We ran r2SCAN on Ta2V2CN in P-3m1 and found that its resistivity from phonons at 300 K (in the basal plane) is 24.18 μΩ cm, its resistivity from phonons at 300 K (along c) is 23.77 μΩ cm, its electron-phonon coupling constant λ is 0.436 and its electrons' mean free path at 300 K is 6.109 nm.
We ran HSE06 on monoclinic CaZn2PCl3 in Pm (constrained to the CaZn2PBr3 lattice) and found that its calculated band gap is 3.00 eV.
We ran HSE06+D3(BJ) on 1T-SiTe2 in P-3m1 (+2% uniaxial strain along [11-20], other dimensions held) and found that its lowest optical phonon at the zone centre (negative if imaginary) is 85.88 cm⁻¹.
We ran MACE-MPA-0 (machine-learned potential) on Si6GeC5 in P31m (remark: without LO-TO splitting) and found that its highest zone-center phonon frequency is 700 cm⁻¹.
We ran rev-vdW-DF2 on rhombohedral Ca2Rh3Zn in R-3m and found that its density of states within about 0.4 eV of the Fermi level is 0.864 states/eV per atom.
When cubic Ba2SrSO6 in Fm-3m is calculated with PET-OMAD-S (machine-learned potential), the shear modulus (Hill average) is 64.38 GPa, the Young's modulus (Hill average) is 163.8 GPa, the elastic constant C11 is 221.1 GPa, the elastic constant C12 is 69.27 GPa, the elastic constant C44 is 57.67 GPa and the Poisson's ratio (Hill average) is 0.272.
We ran PBEsol on Mg3Hg3Se5Te in P3m1 and found that its elastic constant C44 is 11.94 GPa, its Poisson's ratio (Hill average) is 0.367, its longitudinal speed of sound in a polycrystal is 3.333 km/s, its transverse speed of sound in a polycrystal is 1.527 km/s and its elastic Debye temperature is 167.8 K.
We ran LDA on SrCuIn2Ge in I4mm (on the lattice of SrAuIn2Ge) and found that its calculated band gap is 0.00 eV.
We ran PBEsol on orthorhombic BaCaAu4Si4 in Cmmm and found that its formation energy is -0.52 eV per atom.
We ran r2SCAN+SOC on hexagonal SrMg2Ag3 in P6/mmm and found that its volume is 22.8 Å³ per atom.
When monoclinic Mg2ZnHg3Se3Te3 in Cm is calculated with HSE06 (remark: without LO-TO splitting), the highest zone-center phonon frequency is 236 cm⁻¹.
When 1T-tantalum diselenide is calculated with vdW-DF3-opt2, the density of states within about 0.2 eV of the Fermi level is 0.512 states/eV per atom and the mean Fermi velocity is 5.354 10⁵ m/s.
When monoclinic CsNa2Sc3Se6 in Cm is calculated with TASK (remark: doubtful), the mean electron effective mass is 0.95 electron masses.
When monoclinic Cs2GaScO4 in P2/m is calculated with r2SCAN+D3(BJ), the hole mass (harmonic mean over directions) is 0.980 m_e.
When trigonal In4B2P3As3 in P3m1 (under 4 GPa) is calculated with PBEsol, the lowest optical phonon at the zone centre (negative if imaginary) is 20.46 cm⁻¹.
When orthorhombic Fe2Pd in Cmmm is calculated with r2SCAN (remark: doubtful: it relaxed to a cell whose proportions differ from the given one's by over 8%), the lowest optical phonon at the zone centre (negative if imaginary) is 108.4 cm⁻¹.
We ran r2SCAN on Pb3CdSe3Te in R3m and found that its calculated band gap is 0.87 eV.
When orthorhombic CSi7 in Pmm2 is calculated with PBEsol, the lowest optical phonon at the zone centre (negative if imaginary) is 122.4 cm⁻¹.
We ran HSE06+BSE on rhombohedral BaSrHf2O6 in R3 and found that its refractive index at 589 nm with excitons is 2.031.
We ran MACE-MPA-0 (machine-learned potential) on CaZr2TeO8 in Cmmm and found that its formation energy is -2.69 eV per atom.
When tetragonal CoAgSn4 in P4/mmm is calculated with HSE03, the density of states within about 0.2 eV of the Fermi level is 0.485 states/eV per atom.
When trigonal Ba3HfZrTiO9 in P3m1 ((0001) in-plane biaxial strain of +2%) is calculated with r2SCAN, the lowest optical phonon at the zone centre (negative if imaginary) is 70.42 cm⁻¹.
We ran PBEsol on hexagonal CaNbB4 in P6/mmm and found that its volume is 10.3 Å³ per atom.
When trigonal NaLi2InP2 in P-3m1 is calculated with PET-OMat-S+D3(BJ) (machine-learned potential) (remark: doubtful: the cell is unstable against strain in DFT), the elastic constant C11 is 95.11 GPa, the elastic constant C12 is 58.20 GPa, the elastic constant C13 is 23.07 GPa, the elastic constant C33 is 66.57 GPa and the elastic constant C44 is 24.21 GPa.
When orthorhombic LiTlInNbTe4 in I222 is calculated with PBE0, the calculated band gap is 2.17 eV.
When Ta4Cr3 in P6/mmm (+3.6% uniaxial strain along [0001], other dimensions held) is calculated with PET-OMat-S (machine-learned potential), the lowest optical phonon at the zone centre (negative if imaginary) is 81.70 cm⁻¹.
When InGa2NAs2 in Imm2 is calculated with HSE06, the volume is 20.0 Å³ per atom.
When monoclinic ZrAg2In in P2/m is calculated with PET-OMat-S (machine-learned potential), the volume is 20.6 Å³ per atom.
When cubic Cd3GeN in Pm-3m is calculated with PET-OMat-S (machine-learned potential), the formation energy is 0.52 eV per atom.
In the lab, BP (F-43m) at ambient pressure shows a volume of 11.77 Å³/atom (diffraction). When hexagonal boron phosphide (BP) in P6_3/mmc (under 2 GPa) is calculated with r2SCAN+rVV10, the volume is 10.1 Å³ per atom.
We ran HSE12s+SOC on Pd3PtGe4 in Pm and found that its calculated band gap is 0.00 eV.
We ran PET-OMat-S (machine-learned potential) on monoclinic Rb2TlGaSe6 in Cm (remark: doubtful: it relaxed to a cell whose proportions differ from the given one's by over 8%) and found that its formation energy is -0.49 eV per atom.